Crystal & Symmetry & System & Theory & Remark & Result & measured \\
\hline
InMn$_5$ & Cmmm & -1% strain applied along the [010] axis & DFT-r2SCAN & doubtful: it relaxed to a cell whose proportions differ from the given one's by over 8% & magnetic moment 3.10 μB per atom & - \\
CuLi$_3$Br$_6$ & R3 & - & DFT-HSE06 & - & E$_{form}$ -1.06 eV atom⁻¹ & - \\
Al$_3$CrZr$_3$Si$_2$ & P$\bar{6}$2m & - & DFT-PBEsol & - & transverse wave speed c$_T$ in a polycrystalline solid 3.953 km/s; elastic Debye temperature θ$_D$ 512.6 K & - \\
In2AlP2As & P3m1 & - & DFT-HSE06 & - & calculated band gap 1.40 eV & - \\
BaScPd2Sb2 & P-3m1 & - & MACE-MPA-0 (machine-learned potential) & - & frequency of the lowest Γ-point optical mode (negative values denote imaginary frequencies) 59.54 cm⁻¹ & - \\
PbAt$_2$ & R$\bar{3}$m & - & DFT (LDA) & - & V/N 41.6 Å³ per atom & - \\
BiSn$_2$Ag$_{12}$As & I4/mmm & - & DFT-r2SCAN & - & theoretical density 9.946 g cm⁻³; average nearest-neighbour interatomic distance 2.954 Å; a 6.050 Å; length of lattice vector c 16.57 Å; average nearest-neighbor distance at the 12-coordinate As site 2.972 Å & - \\
BaCaSc$_4$O$_8$ & F$\bar{4}$3m & - & B3LYP & - & calculated minimum direct band gap 5.843 eV & - \\
Zn$_2$BaSi & Cmcm & - & DFT-PBEsol & - & transverse wave speed c$_T$ in a polycrystalline solid 2.290 km/s; elastic Debye temperature θ$_D$ 270.4 K & - \\
Cs$_3$SeO$_4$F & I4/mcm & - & DFT-r2SCAN & - & isotropic shear modulus μ (Hill approximation) 13.45 GPa; Young's modulus (Voigt–Reuss–Hill average) 34.45 GPa; elastic stiffness coefficient c$_{11}$ 38.59 GPa; elastic stiffness coefficient c$_{12}$ 16.73 GPa; elastic stiffness coefficient c$_{13}$ 20.44 GPa & - \\
BiMgRbCl$_6$ & P312 & external pressure of 1.5 GPa & PBEsol+D3(BJ) & doubtful: it relaxed to a cell whose proportions differ from the given one's by over 8% & V/N 27.7 Å³ per atom & - \\
SiC & P3m1 & (11$\bar{2}$0) plane strained biaxially by +2% & revTPSS & - & hole effective mass (harmonic mean over directions) 0.594 m0 & unstrained SiC (alpha, wurtzite, P63mc): hole mass 1 m_e (300 K) \\
InAu$_5$ & P2/m & - & SevenNet-l3i5 (machine-learned potential) & - & E$_{form}$ -0.09 eV atom⁻¹ & - \\
NiMnSb2O8 & Cmmm & - & DFT-PBEsol & - & V/N 10.7 Å³ per atom & - \\
Ta2Ni5Pd5 & Pmmm & -3% uniaxial strain along [010], other dimensions held & DFT-r2SCAN & - & average DOS within approximately ±0.4 eV of the Fermi level 0.720 states/eV per atom; strain energy 12.26 meV/atom; applied uniaxial stress (σ > 0 for tension) -9.805 GPa & - \\
Sn$_3$Nb$_2$SSe$_9$ & P3m1 & (0001) plane strained biaxially by +3% & rev-vdW-DF2 & - & V/N 24.9 Å³ per atom & - \\
P & R$\bar{3}$m & external pressure of 2 GPa & HSE06+D3 & - & electron band mass 0.33 m0 & P (black phosphorus, Cmce) at ambient pressure: electron mass 0.38 m_e (single crystal, cyclotron mass, field perpendicular to ab plane, 10.4 meV, cyclotron resonance) \\
Al3GaP4S12Se4 & P1 & -1% biaxial strain in the (001) plane & DFT-r2SCAN & - & calculated minimum direct band gap 2.467 eV & - \\
Zn$_2$Ba$_2$PAsO & Cm & - & DFT-r2SCAN & - & electron band mass 0.31 m0 & - \\
Mg2CoPN4 & I-42m & - & vdW-DF-C09 & doubtful: it includes the strain energy of another functional's geometry & E$_{form}$ -0.74 eV atom⁻¹ & - \\
ordered NiGe$_{0.5}$Si$_{0.5}$ & P2$_1$/m & (001) plane strained biaxially by -1% & DFT-PBEsol & - & average DOS within approximately ±0.2 eV of the Fermi level 0.279 states/eV per atom; strain energy 2.342 meV/atom; direction-averaged in-plane stress σ$_{ip}$ (positive for tension) -2.936 GPa & - \\
PtMnFe$_2$ & Fm$\bar{3}$m & - & SevenNet-l3i5 (machine-learned potential) & - & E$_{form}$ -0.13 eV atom⁻¹ & - \\
TaNbMo2 & Pmmm & -3% biaxial strain in the (010) plane, other dimensions held & DFT-r2SCAN & - & calculated band gap 0.00 eV & - \\
TiSc$_2$As$_3$ & P$\bar{3}$m1 & - & DFT-PBEsol & - & calculated band gap 0.00 eV & - \\
purple plague (Al$_2$Au) & Fm$\bar{3}$m & - & SCAN & - & V/N 17.7 Å³ per atom & volume 18.00 Å³/atom (diffraction) \\
Gd$_2$CN$_2$O$_2$ & P$\bar{3}$m1 & (0001) plane strained biaxially by +0.8% & SevenNet-l3i5 (machine-learned potential) & - & strain energy 1.043 meV/atom; direction-averaged in-plane stress σ$_{ip}$ (positive for tension) 1.392 GPa & - \\
SbSe$_2$ & C2/m & (001) plane strained biaxially by -1% & HSE06+D3 & - & calculated minimum direct band gap 1.443 eV; strain energy 1.533 meV/atom; direction-averaged in-plane stress σ$_{ip}$ (positive for tension) -0.869 GPa & - \\
In$_2$Co$_3$ & P$\bar{3}$m1 & - & DFT-r2SCAN & - & elastic stiffness coefficient c$_{13}$ 72.81 GPa; elastic stiffness coefficient c$_{33}$ 176.6 GPa; elastic stiffness coefficient c$_{44}$ 65.90 GPa; largest atomic spin magnetic moment 2.113 μ_B; ν (Hill average) 0.315; polycrystalline longitudinal sound velocity 4.540 km/s & - \\
LiAgSc2Se4 & I-4 & - & r2SCAN+D3(BJ) & - & hole effective mass (harmonic mean over directions) 1.793 m0 & - \\
NiZr$_2$HfSi$_4$ & Pm & - & DFT-r2SCAN & - & average DOS within approximately ±0.2 eV of the Fermi level 0.512 states/eV per atom & - \\
IrMoTaV & F$\bar{4}$3m & - & WC & - & E$_{form}$ -0.33 eV atom⁻¹ & - \\
C$_6$H$_3$I$_3$ & P2$_1$2$_1$2$_1$ & - & PET-MAD-S 1.6+D3(BJ) (machine-learned potential) & without LO-TO splitting & top zone-centre optical mode 3197 cm⁻¹ & - \\